Computed values

r2SCAN+SOC gives Br6 Fr2 K1 Y1 in Fm-3m (remark: doubtful) an electron effective mass m* of 0.78 m_0.
AM05 gives Hg1 S1 Se1 Zn1 in P3m1 a calculated band gap of 0.00 eV.
HSE predicts that N3 Sc4 in Pm-3m has a bulk modulus K of 178 GPa.
LDA predicts that Mg1 Pb2 S1 Se2 in Imm2 has an electron effective mass m* of 0.19 m_0.
HSE gives Cu1 Na1 Se4 Sn1 Zn1 in I-4 a calculated direct gap E_g,dir of 1.335 eV and a hole eff. mass (directional harmonic avg.) of 0.438 m_0.
GGA-PBEsol gives In2Ga2As3Sb in Amm2 a bulk modulus K of 56 GPa.
HSE gives Na3In3SeS5 in P31m (at 0.5 GPa) a calculated direct gap E_g,dir of 2.882 eV.
GFN1-xTB (tight binding) gives ordered Al0.25Ga0.75P in P3m1 (+5.4% shear strain between [0001] and [1-100]) an energy difference ΔE with respect to the unstrained lattice of 6.283 meV/atom and a shear component of the stress tensor of 1.689 GPa.
LC-ωPBE gives dichromium trisulfide in R-3c an average volume per atom of 16.7 Å³/atom.
MACE-MPA-0 (machine-learned potential) predicts that Ir1 Pt1 Rh2 in I4/mmm has a single-crystal elastic constant C44 of 180.8 GPa, a Poisson's ratio (Hill) of 0.292, a longitudinal sound velocity v_l (polycrystalline) of 5.478 km s⁻¹, an aggregate shear-wave velocity V_S of 2.967 km s⁻¹ and a Debye characteristic temperature from elastic data of 404.6 K.
HSE gives Y3Au2Zn in P4/mmm an average volume per atom of 23.2 Å³/atom.
CAM-B3LYP predicts that Cd2 Mg1 S3 in P3m1 has a lowest Γ-point phonon frequency excluding acoustic modes (imaginary reported as negative) of 31.42 cm-1.
r²SCAN gives K3Sc3Se2STe3 in Cm (-0.8% uniaxial strain along [100]) an ε(0) of 14.3.
LDA gives NaRhSe2 in R-3m an average volume per atom of 19.4 Å³/atom.
HSE predicts that Pt6Al2B in Fm-3m has a near-Fermi-level density of states (DOS, window half-width ≈ 0.2 eV) of 0.361 states/eV per atom.
GGA-PBEsol gives Cu1 Mo6 Pt1 in Pm-3 a Poisson's ratio (Hill) of 0.320, a longitudinal sound velocity v_l (polycrystalline) of 6.014 km s⁻¹, an aggregate shear-wave velocity V_S of 3.098 km s⁻¹ and a Debye characteristic temperature from elastic data of 420.6 K.
r²SCAN gives Ir1 Na1 Te2 in P-3m1 a hole eff. mass (directional harmonic avg.) of 0.577 m_0.
GAM predicts that Cs1 In1 O8 W2 in P-3m1 (-2% biaxial strain in the (10-10) plane) has a mean electronic dielectric constant ε_∞ of 2.795 and a static refractive index n(0) averaged over directions of 1.672.
HSE gives Br6 Cd1 Li2 Sn1 in R3 a calculated band gap of 3.30 eV.
As measured, B4 V3 (Immm) has a volume of 8.52 Å³/atom (diffraction). SevenNet-l3i5 (machine-learned potential) gives B4 V3 in Immm an average volume per atom of 8.6 Å³/atom.
PET-OMAD-S (machine-learned potential) predicts that Al2 As2 Ga1 In1 Sb2 in Pm (-0.75% biaxial strain in the (010) plane) has an energy difference ΔE with respect to the unstrained lattice of 0.959 meV/atom and a mean in-plane stress (negative in compression) of -0.760 GPa.
GGA-PBEsol predicts that Ca1 Ga2 Se2 Te2 in C2 has an aggregate shear-wave velocity V_S of 1.384 km s⁻¹ and a Debye characteristic temperature from elastic data of 149.6 K.
SevenNet-l3i5 (machine-learned potential) gives C3 Hf1 N1 Ti3 in Amm2 (remark: without LO-TO splitting) a maximum zone-center phonon frequency (no LO-TO splitting) of 753 cm-1.
EAM (force field) gives Al3 Mo1 W2 in P2/m a lowest Γ-point phonon frequency excluding acoustic modes (imaginary reported as negative) of 65.56 cm-1.